DFT results

According to r2SCAN+rVV10, ordered GeTe0.5S1.5 (Cmm2, #35) has a density of 3.98 g/cm³, an energy above competing phases of 70 meV/atom and a cohesive energy of 3.53 eV/atom. At the r²SCAN level, KSr2PbCuO4 (P-1, #2) shows a formation energy of -1.89 eV/atom. According to HSE06+D3, InSiTe3 (P-31m, #162) has a calculated least direct gap of 1.25 eV, a calculated band gap with spin-orbit coupling of 0.64 eV, a density of 6.01 g/cm³ and an energy above competing phases of -61 meV/atom. At the r²SCAN level, NiGe2(110) (Fm-3m, #225) (spin-restricted) shows a work function of 4.67 eV. At the r²SCAN level, TlY7N7 (P4/mmm, #123) shows a bulk modulus of 106 GPa. According to r²SCAN, Gd8Lu4Al17Si3O45N3 (P1, #1) has an energy above competing phases of 24 meV/atom. According to r2SCAN+rVV10, Hg4CdTe5 (I-4) has a bulk modulus of 43 GPa. At the r²SCAN level, CuGa2AsS2 (I-4m2, #119) shows a net magnetic moment of 0.00 μB/atom. According to r2SCAN+rVV10, H4Si2C2OF2 (Imm2, #44) has a hole self-trapping energy of 0.10 eV and a depth of the self-trapped hole's level of 1.10 eV. According to r²SCAN, NaMg2Sc2Zr2N3 (P-3m1, #164) has a shear modulus of 37 GPa and a Young's modulus of 97 GPa. At the r2SCAN+U level, Mn7SbO8(AsO4) (Imma, #74) shows a formation energy of -1.93 eV/atom. At the r²SCAN level, TlYTeSe (R3m, #160) shows a calculated least direct gap of 2.07 eV and a calculated band gap with spin-orbit coupling of 1.15 eV. According to r²SCAN, Sr2Nb2O7 (Cmc2_1, #36) has a volume of 13.9 Å³/atom. Experiment gives it a volume of 13.58 Å³/atom (diffraction). According to r²SCAN, Sc3GeS2 (P6_322, #182) has a volume of 19.1 Å³/atom. According to r²SCAN, a neutral Co vacancy in Co21Cu6Al25Ge2 (Pmmm) (Co-rich) has a formation energy of 0.97 eV. According to r2SCAN+rVV10, Ag (Immm) has a calculated band gap of 0.00 eV. Experiment gives Ag (Fm-3m) a band gap of 0 eV (a metal, no gap). According to r²SCAN, Ta2W2Co2PbSn(001) (I4/mmm, #139) has a work function of 4.44 eV. At the r²SCAN level, ordered Zr1.5Ti0.5In2Si3Te (Amm2, #38) shows a formation energy of -0.54 eV/atom. At the r2SCAN+rVV10 level, ordered Cd0.5Zn0.5I2 (P-3m1, #164) shows a volume of 36.2 Å³/atom. According to r²SCAN, Ir6Pt2B8IBr2 (P-1, #2) has a shear modulus of 22 GPa and a Young's modulus of 57 GPa. At the r²SCAN level, Pd3Pb3Bi4(113) (P4/m, #83) shows a work function of 4.11 eV. At the r²SCAN level, the (112) surface of HfTi2Ni2 (C2/m) (no spin) shows a surface energy of 1.95 J/m2. According to r²SCAN, HfPd2Ag (I4/mmm) has a shear modulus of 68 GPa and a Young's modulus of 180 GPa. According to r²SCAN, Pt7Zn (Fm-3m, #225) has a shear modulus of 67 GPa and a Young's modulus of 185 GPa.